| crystal | space group | system | theory | remark | result | experimental value |
|---|---|---|---|---|---|---|
| YInO3 | R32 | - | MACE-MPA-0+D3(BJ) (machine-learned potential) | - | cell volume per atom 14.0 Å3/atom | YInO3 (P63cm): volume 13.86 Å³/atom (diffraction) |
| CsAu2Cl3 | Cmcm | - | PET-OMat-S (machine-learned potential) | - | minimum optical phonon frequency ω_min at the Γ point (imaginary modes negative) -33.64 cm-1 | - |
| LaHg2 | P6/mmm | - | PW91 | - | cell volume per atom 27.1 Å3/atom | volume 25.83 Å³/atom (diffraction) |
| Zn3In2Si3N8 | No. 6 | -0.5% uniaxial strain parallel to [100] | PET-OMAD-S (machine-learned potential) | - | cell volume per atom 11.5 Å3/atom | - |
| LuScTa2O8 | No. 3 | +2.25% uniaxial strain parallel to [001] | PBE | - | cell length a 4.890 angstrom; b-axis length 5.769 angstrom; c-axis lattice parameter 5.333 angstrom; volumetric mass density 7.842 g/cm^3; average nearest-neighbor distance ⟨dNN⟩ 1.986 angstrom; minimum first-shell coordination distance d_min of Lu 2.193 angstrom | - |
| Si3C | No. 160 | 10 GPa | Tersoff (force field) | - | cell volume per atom 13.4 Å3/atom | - |
| InB2Sb2As | Imm2 | - | PET-OMat-S (machine-learned potential) | - | θD from elastic constants 337.5 K | - |
| sodium lanthanum titanate (NaLaTi2O6) | No. 25 | 7.5 GPa | PBE | doubtful | conduction-band effective mass 0.56 m₀ | - |
| Ga4Sb3As | No. 215 | - | PET-MAD-S 1.6 (machine-learned potential) | - | cell volume per atom 27.3 Å3/atom | - |
| Ag5CuSn2 | No. 6 | (001) in-plane biaxial strain of +2% | PBE | - | cell volume per atom 18.9 Å3/atom | - |
| CuInC2O6 | No. 148 | biaxially strained by +2.25% in the (0001) plane, cell otherwise fixed | PBE | - | average nearest-neighbor distance ⟨dNN⟩ 1.499 angstrom; minimum first-shell coordination distance d_min of In 2.225 angstrom; distance from indium to the furthest atom in its first coordination sphere 2.225 angstrom | - |
| TiGeO4 | No. 65 | - | PBE | doubtful | static k value 149.0 | - |
| cubic perovskite rubidium lead iodide | - | - | PBE+D3 | - | cell volume per atom 50.0 Å3/atom | - |
| SbBr3 | P63 | - | HSE06 | - | theoretical Eg (direct) 3.064 eV | - |
| magnesium (Mg) | No. 225 | - | PBE | - | elastic modulus C44 23.33 GPa; VRH Poisson's ratio 0.317; longitudinal sound velocity vl (polycrystalline) 5.618 km/s; transverse wave speed cT in a polycrystalline solid 2.907 km/s; θD from elastic constants 340.3 K | Mg (P63/mmc): Poisson's ratio 0.279 (polycrystal, ultrasonic sound velocities), longitudinal speed of sound 5790 m/s, or 5.79 km/s (ultrasonic), transverse speed of sound 3.05 km/s (drawn, annealed); Mg (phase not stated): Debye temperature 400 K (low temperature limit) |
| KLaTi2O6 | P4/mmm | +3% biaxial strain in the (100) plane | LDA | doubtful | conduction-band effective mass 0.59 m₀ | - |